Computed values

Calculations on GaCuNb4C2 (P-6m2) with r²SCAN yield a density of 7.737 g/cm^3, an average nearest-neighbor distance of 2.328 Å, a length of lattice vector a of 3.145 Å, a c-axis length of 13.26 Å and a Nb-site bond length averaged over the 3 nearest neighbours of 2.183 Å. With r²SCAN, we obtain for Ti4ZnCoN2 (Amm2) a density of 5.969 g/cm^3, an average nearest-neighbor distance of 2.161 Å, a length of lattice vector a of 4.164 Å, a lattice constant b of 2.943 Å, a c-axis length of 15.61 Å and a mean interatomic distance between zinc and its 2 nearest neighbouring atoms of 2.450 Å. Calculations on PdRh3Ca2 (R-3m) with r²SCAN yield a density of 7.691 g/cm^3, an average nearest-neighbor distance of 2.808 Å, a length of lattice vector a of 5.300 Å, a c-axis length of 13.19 Å and a Pd-site bond length averaged over the 6 nearest neighbours of 2.678 Å. With GGA-PBEsol, we obtain for InCu2W (P4/mmm) a density of 12.08 g/cm^3, an average nearest-neighbor distance of 2.692 Å, a length of lattice vector a of 2.819 Å, a c-axis length of 7.365 Å and a Cu-site bond length averaged over the 12 nearest neighbours of 2.749 Å. Calculations on LuCsSSe (R3m) with r²SCAN yield a density of 5.866 g/cm^3, an average nearest-neighbor distance of 2.947 Å, a length of lattice vector a of 4.073 Å, a c-axis length of 24.76 Å and a Lu-site bond length averaged over the 6 nearest neighbours of 2.785 Å. Calculations on CaCs2H4 (I4/mmm) with r²SCAN yield a density of 3.146 g/cm^3, an average nearest-neighbor distance of 2.545 Å, a length of lattice vector a of 4.590 Å, a c-axis length of 15.53 Å and a Ca-site bond length averaged over the 6 nearest neighbours of 2.296 Å. When it is measured, a = 4.597, c = 15.528 Å (diffraction). Calculations on GaZn2PtSr (Imm2) with r²SCAN yield a density of 7.986 g/cm^3, an average nearest-neighbor distance of 2.691 Å, a length of lattice vector a of 4.271 Å, a lattice constant b of 4.384 Å, a c-axis length of 10.73 Å and a Pt-site bond length averaged over the 5 nearest neighbours of 2.545 Å. With r²SCAN, we obtain for HfTi2Fe2OsAl6 (Cm) a density of 7.241 g/cm^3, an average nearest-neighbor distance of 2.583 Å, a length of lattice vector a of 14.27 Å, a lattice constant b of 4.297 Å, a c-axis length of 6.103 Å and a cell angle beta (conventional cell) of 115.2 deg. Calculations on K3In2I5 (C2/m) with HSE06 yield a density of 3.624 g/cm^3, an average nearest-neighbor distance of 3.547 Å, a length of lattice vector a of 16.67 Å, a lattice constant b of 5.027 Å, a c-axis length of 12.32 Å and a cell angle beta (conventional cell) of 119.4 deg. With r²SCAN, we obtain for Mg2CdZnTe4 (I-42m) a density of 4.669 g/cm^3, an average nearest-neighbor distance of 2.717 Å, a length of lattice vector a of 6.408 Å, a c-axis length of 12.76 Å and a Te-site bond length averaged over the 4 nearest neighbours of 2.773 Å. Calculations on Fe6Co3SiGe2 (C2/m) with r²SCAN yield a density of 7.949 g/cm^3, an average nearest-neighbor distance of 2.510 Å, a length of lattice vector a of 9.025 Å, a lattice constant b of 5.052 Å, a c-axis length of 6.285 Å and a cell angle beta (conventional cell) of 92.39 deg. Calculations on GaInAlCo4Ge (Pmm2) with r²SCAN yield a density of 8.618 g/cm^3, an average nearest-neighbor distance of 2.451 Å, a length of lattice vector a of 2.943 Å, a lattice constant b of 4.129 Å, a c-axis length of 8.243 Å and a mean interatomic distance between indium and its 14 nearest neighbouring atoms of 2.751 Å. Calculations on MoRu3RhAl3 (Amm2) with r²SCAN yield a density of 8.858 g/cm^3, an average nearest-neighbor distance of 2.585 Å, a length of lattice vector a of 4.266 Å, a lattice constant b of 8.496 Å, a c-axis length of 6.030 Å and a Mo-site bond length averaged over the 14 nearest neighbours of 2.785 Å. With r²SCAN, we obtain for ScCo2Sn (Fm-3m) (-1.5% biaxial strain in the (001) plane) a density of 8.066 g/cm^3, an average nearest-neighbor distance of 2.661 Å, a minimum first-shell coordination distance d_min of Sc of 2.661 Å, a longest Sc–X distance (X = first-shell neighbor) of 2.661 Å and an out-of-plane strain ε⊥ for the (001) orientation of 1.302 %. Calculations on PtCu3 (R-3m) with r²SCAN yield a density of 12.55 g/cm^3, an average nearest-neighbor distance of 2.525 Å, a length of lattice vector a of 8.206 Å, a c-axis length of 2.626 Å and a Pt-site bond length averaged over the 8 nearest neighbours of 2.550 Å. Calculations on LiBSnO4 (I-4) with HSE06 yield a density of 4.268 g/cm^3, an average nearest-neighbor distance of 1.614 Å, a length of lattice vector a of 4.705 Å, a c-axis length of 7.047 Å and a Sn-site bond length averaged over the 4 nearest neighbours of 1.958 Å.